| compound | symmetry | case | theory | remark | result | experiment |
|---|---|---|---|---|---|---|
| TiSHI | R3m | - | r2SCAN+D3(BJ) | without LO-TO splitting | maximum zone-center phonon frequency (no LO-TO splitting) 966 cm⁻¹ | - |
| ZrVSe₃Te | P3m1 | - | r2SCAN+rVV10 | - | average volume per atom 24.7 Å3/atom | - |
| NbIrZn | P-62m | - | PET-OMat-S (machine-learned potential) | - | bulk modulus K 193 GPa | - |
| KNa₂TlCl₄ | P2/m | - | PET-OMat-S+D3(BJ) (machine-learned potential) | - | average volume per atom 26.5 Å3/atom | - |
| La₂PtNiN | P4/mmm | - | DFT (r2SCAN) | - | formation energy -1.03 eV/atom | - |
| AlB₂As₃ | P3m1 | - | DFT (r2SCAN) | - | calculated lowest direct bandgap 1.124 eV | - |
| vanadium ditelluride (VTe₂) | P3̄m1 | - | DFT (LDA) | doubtful | average volume per atom 22.9 Å3/atom | VTe2 (C2/m): volume 24.47 Å³/atom (diffraction) |
| Sr₂TlGa₃P₄ | Cm | - | DFT-PBEsol | doubtful: it relaxed to a cell whose proportions differ from the given one's by over 8% | formation energy -0.59 eV/atom | - |
| TiZr₂Si₂ | P4/mbm | - | DFT-PBEsol | - | lowest zone-center optical phonon frequency (negative if imaginary) 126.1 cm⁻¹; basal-plane resistivity due to electron-phonon scattering at 300 K 44.79 uOhm cm; ρc (phonon-limited, 300 K) 42.90 uOhm cm; λ 0.363; conduction-electron mean free path at 300 K 3.639 nm | - |
| Sc₂ZnSnO₆ | R3 | - | HLE16 | - | average electronic part of the relative permittivity 4.156; zero-frequency electronic refractive index (directional average) 2.039; refractive index difference ne − no -0.055 | - |
| LaCa | R3̄m | - | RPA@r2SCAN | - | formation energy 0.08 eV/atom | - |
| PbTe | P63/mmc | +1.6% uniaxial strain along [11-20] | SevenNet-l3i5 (machine-learned potential) | without LO-TO splitting | maximum zone-center phonon frequency (no LO-TO splitting) 97 cm⁻¹ | unstrained PbTe (rock salt, Fm-3m): highest zone-centre phonon 18 cm⁻¹ (5 K, optical spectroscopy) |
| γ-TaNO | - | (001) in-plane biaxial strain of -0.8% | DFT-PBEsol | - | strain energy 2.626 meV per atom; mean biaxial stress (tension positive) -3.945 GPa | - |
| SrRhSn | P4/nmm | - | DFT-PBEsol | - | formation energy -0.63 eV/atom | - |
| Sc2InGaO6 | P-3m1 | -2% uniaxial strain along [0001] | DFT (r2SCAN) | without LO-TO splitting | maximum zone-center phonon frequency (no LO-TO splitting) 675 cm⁻¹ | - |
| Na₂LiO₃ | Cm | - | r2SCAN+D3(BJ) | - | average electronic part of the relative permittivity 2.393; zero-frequency electronic refractive index (directional average) 1.547 | - |
| vanadium diboride (VB₂) | R3̄m | - | MACE-MPA-0 (machine-learned potential) | - | average volume per atom 8.4 Å3/atom | VB2 (P6/mmm): volume 7.93 Å³/atom (295 K, diffraction) |
| strontium peroxide (SrO₂) | C2/c | - | BEEF-vdW | - | average volume per atom 15.9 Å3/atom | SrO2 (I4/mmm): volume 13.76 Å³/atom (diffraction) |
| PtGeS₂Se | C2/m | - | rVV10 | - | calculated band-gap energy 0.64 eV | - |
| ZrTiAu₈ | P4/m | - | EAM (force field) | - | Voigt–Reuss–Hill shear modulus 20.15 GPa; Young's modulus (Voigt–Reuss–Hill average) 57.62 GPa; frequency of the highest optical mode at Γ in the computed cell 178.5 cm⁻¹; TiAu₄–ZrAu₄ mixing energy (I4/m endmembers as reference) -4.835 meV per atom; Poisson's ratio (Hill) 0.430; polycrystalline P-wave velocity 3.231 km/s | - |
| yttrium nickel borocarbide (YNi₂B₂C) | I4/mmm | (100) plane strained biaxially by +2.4%, remaining dimensions unchanged | TASK | - | density of states within about 0.2 eV of the Fermi energy 0.507 states/eV per atom | - |
| CuIn3P2Te2 | P-4m2 | - | TASK | - | harmonic mean of the directional hole effective masses 0.226 m_e | - |
| InAl₂GaAs₂Sb₂ | Pm | (010) in-plane biaxial strain of +0.75% | PET-OMAD-S (machine-learned potential) | - | average volume per atom 27.3 Å3/atom | - |
| 2H-SiC | P63mc | +2.4% uniaxial strain along [1-100], other dimensions held | hybrid DFT (HSE06) | - | calculated band-gap energy 3.26 eV | unstrained SiC (2H, P63mc): band gap 3.3 eV |